Calculated properties

When ordered Ta0.25Nb0.75N (R-3m) (at 2 GPa) is calculated with DFT-PBE, the unit-cell edge length a is 3.123 Å, the unit cell dimension c is 30.47 Å, the ρ is 9.978 g/cc, the average nearest-neighbor distance is 2.196 Å, the minimum distance from N to its nearest neighbors is 2.185 Å and the largest N–ligand distance in the first coordination shell is 2.231 Å.

We ran DFT-PBEsol on Mn2SiTeO7 (Cm) (-1.6% biaxial strain in the (001) plane) and found that its unit-cell edge length a is 6.219 Å, its lattice constant b is 8.011 Å, its unit cell dimension c is 5.114 Å, its ρ is 4.934 g/cc, its average nearest-neighbor distance is 1.807 Å and its minimum distance from Si to its nearest neighbors is 1.690 Å.

We ran DFT-PBEsol on Si2GeC (Cm) (at 8 GPa) and found that its unit-cell edge length a is 12.32 Å, its lattice constant b is 3.342 Å, its unit cell dimension c is 6.061 Å, its ρ is 4.132 g/cc, its average nearest-neighbor distance is 2.001 Å and its minimum distance from Ge to its nearest neighbors is 2.254 Å.

We ran PBE+U on Ba4Fe6WO16 (C2) and found that its unit-cell edge length a is 14.34 Å, its lattice constant b is 10.28 Å, its unit cell dimension c is 10.14 Å and its conventional unit cell angle β is 134.9 degrees.

We ran DFT-PBEsol on TaSbV2O10 (P4) (-1.6% biaxial strain in the (001) plane) and found that its unit-cell edge length a is 6.625 Å, its unit cell dimension c is 3.926 Å, its ρ is 5.440 g/cc, its average nearest-neighbor distance is 1.762 Å, its minimum distance from O to its nearest neighbors is 1.704 Å and its largest O–ligand distance in the first coordination shell is 2.089 Å.

We ran PBE+D3(BJ) on TiSn3S8 (Pm) and found that its unit-cell edge length a is 6.301 Å, its lattice constant b is 3.594 Å, its unit cell dimension c is 11.48 Å, its ρ is 4.219 g/cc, its average nearest-neighbor distance is 2.519 Å and its conventional unit cell angle β is 90.55 degrees.

We ran DFT-PBEsol on cubic SrF2 (Fm-3m) and found that its unit-cell edge length a is 5.757 Å, its ρ is 4.372 g/cc and its average nearest-neighbor distance is 2.493 Å. As measured, it has a = 5.78 Å and a density of 4.24 g/cm³ (293 K).

When ZrTaCSi (R3m) (at 9 GPa) is calculated with DFT-PBE, the unit-cell edge length a is 3.174 Å, the unit cell dimension c is 19.84 Å, the ρ is 8.989 g/cc, the average nearest-neighbor distance is 2.326 Å, the minimum distance from C to its nearest neighbors is 2.173 Å and the largest C–ligand distance in the first coordination shell is 2.265 Å.

When Si8C7Ge (Pm) is calculated with DFT (r2SCAN), the unit-cell edge length a is 5.539 Å, the lattice constant b is 3.137 Å, the unit cell dimension c is 10.63 Å, the ρ is 3.479 g/cc, the average nearest-neighbor distance is 1.909 Å and the conventional unit cell angle β is 99.88 degrees.

We ran DFT-PBE on hexagonal lanthanum sesquioxide (P-3m1) (+1% uniaxial strain along [1-100]) and found that its unit-cell edge length a is 3.963 Å, its unit cell dimension c is 6.178 Å, its ρ is 6.492 g/cc, its average nearest-neighbor distance is 2.443 Å, its minimum distance from O to its nearest neighbors is 2.373 Å and its largest O–ligand distance in the first coordination shell is 2.790 Å. Experimentally, unstrained La2O3 (P-3m1) has a = 3.93, c = 6.139 Å (powder X-ray diffraction) and a density of 6.51 g/cm³ (approximate).

When ordered Zr0.5Ti0.5Si (Pmmm) (at 8 GPa) is calculated with DFT (r2SCAN), the unit-cell edge length a is 3.749 Å, the lattice constant b is 3.842 Å, the unit cell dimension c is 4.248 Å, the ρ is 5.299 g/cc, the average nearest-neighbor distance is 2.684 Å and the minimum distance from Ti to its nearest neighbors is 2.684 Å.

When Fe2Co2MnO8 (C2221) is calculated with PBE+U, the unit-cell edge length a is 5.925 Å, the lattice constant b is 11.73 Å and the unit cell dimension c is 8.270 Å.

We ran DFT-PBE on MgGeO2 (Cmc21) and found that its unit-cell edge length a is 4.312 Å, its lattice constant b is 4.600 Å, its unit cell dimension c is 9.986 Å, its ρ is 4.323 g/cc and its average nearest-neighbor distance is 1.944 Å.

When SbVS4 (P3m1) (-2% biaxial strain in the (0001) plane) is calculated with PBE+D3(BJ), the unit-cell edge length a is 3.399 Å, the unit cell dimension c is 11.60 Å, the ρ is 4.307 g/cc, the average nearest-neighbor distance is 2.480 Å, the minimum distance from Sb to its nearest neighbors is 2.571 Å and the largest Sb–ligand distance in the first coordination shell is 2.572 Å.

When LiGaMo2O8 (P-1) is calculated with DFT (r2SCAN), the unit-cell edge length a is 6.718 Å, the lattice constant b is 7.089 Å, the ρ is 4.215 g/cc, the average nearest-neighbor distance is 1.798 Å, the minimum distance from Li to its nearest neighbors is 1.969 Å and the largest Li–ligand distance in the first coordination shell is 2.232 Å. In experiments on it, a = 6.723, b = 7.098, c = 7.258 Å (single crystal, 293 K, single-crystal diffraction, on the paper's own axes). In experiments on LiGaMo2O8 (phase not stated), the density is 4.13 g/cm³ (single crystal).

We ran DFT-PBEsol on ZrGeSi2O8 (C2) (-4.5% biaxial strain in the (100) plane) and found that its unit-cell edge length a is 7.401 Å, its lattice constant b is 7.063 Å, its unit cell dimension c is 7.047 Å, its ρ is 3.139 g/cc, its average nearest-neighbor distance is 1.674 Å and its minimum distance from Zr to its nearest neighbors is 1.940 Å.

We ran DFT-PBEsol on ordered Mg1.5Cd1.5Sb2 (P-42m) (at 1.5 GPa) and found that its unit-cell edge length a is 6.606 Å, its unit cell dimension c is 6.453 Å, its ρ is 5.290 g/cc, its average nearest-neighbor distance is 2.828 Å, its minimum distance from Sb to its nearest neighbors is 2.812 Å and its largest Sb–ligand distance in the first coordination shell is 2.866 Å.

When In4N2PSb (Cm) (+1% biaxial strain in the (001) plane) is calculated with DFT (r2SCAN), the unit-cell edge length a is 13.70 Å, the lattice constant b is 3.855 Å, the unit cell dimension c is 6.868 Å, the ρ is 5.936 g/cc, the average nearest-neighbor distance is 2.310 Å and the minimum distance from Sb to its nearest neighbors is 2.713 Å.

We ran DFT-PBE on Re3B (Cmcm) and found that its unit-cell edge length a is 2.903 Å, its lattice constant b is 9.395 Å, its unit cell dimension c is 7.344 Å, its ρ is 18.88 g/cc and its average nearest-neighbor distance is 2.234 Å. Experimentally, it has a = 2.89, b = 9.313, c = 7.258 Å (diffraction, on the paper's own axes) and a density of 19.4 g/cm³.

When ordered InAl0.5Ga0.5MgO4 (Pm) (+1% uniaxial strain along [001]) is calculated with DFT-PBE, the unit-cell edge length a is 5.795 Å, the lattice constant b is 3.337 Å, the unit cell dimension c is 8.798 Å, the ρ is 5.038 g/cc, the average nearest-neighbor distance is 1.981 Å and the minimum distance from In to its nearest neighbors is 2.205 Å.

We ran DFT-PBEsol on ordered RuGe0.5Si0.5 (P21) (+1.6% uniaxial strain along [001]) and found that its unit-cell edge length a is 4.726 Å, its lattice constant b is 4.738 Å, its unit cell dimension c is 4.846 Å, its ρ is 9.269 g/cc, its average nearest-neighbor distance is 2.412 Å and its minimum distance from Ru to its nearest neighbors is 2.397 Å.

We ran rev-vdW-DF2 on ordered MnSe0.25Te0.75 (P4mm) and found that its unit-cell edge length a is 4.063 Å, its unit cell dimension c is 12.05 Å, its ρ is 5.687 g/cc, its average nearest-neighbor distance is 2.587 Å, its minimum distance from Te to its nearest neighbors is 2.652 Å and its largest Te–ligand distance in the first coordination shell is 2.657 Å.

We ran DFT (r2SCAN) on SnGeSi (Imm2) (+3% uniaxial strain along [100]) and found that its unit-cell edge length a is 4.255 Å, its lattice constant b is 4.160 Å, its unit cell dimension c is 17.61 Å, its ρ is 4.677 g/cc, its average nearest-neighbor distance is 2.518 Å and its minimum distance from Ge to its nearest neighbors is 2.466 Å.

We ran DFT (r2SCAN) on ordered AlP0.5Sb0.5 (R3m) (at 8 GPa) and found that its unit-cell edge length a is 3.979 Å, its unit cell dimension c is 19.68 Å, its ρ is 3.817 g/cc, its average nearest-neighbor distance is 2.381 Å, its minimum distance from Sb to its nearest neighbors is 2.521 Å and its largest Sb–ligand distance in the first coordination shell is 2.573 Å.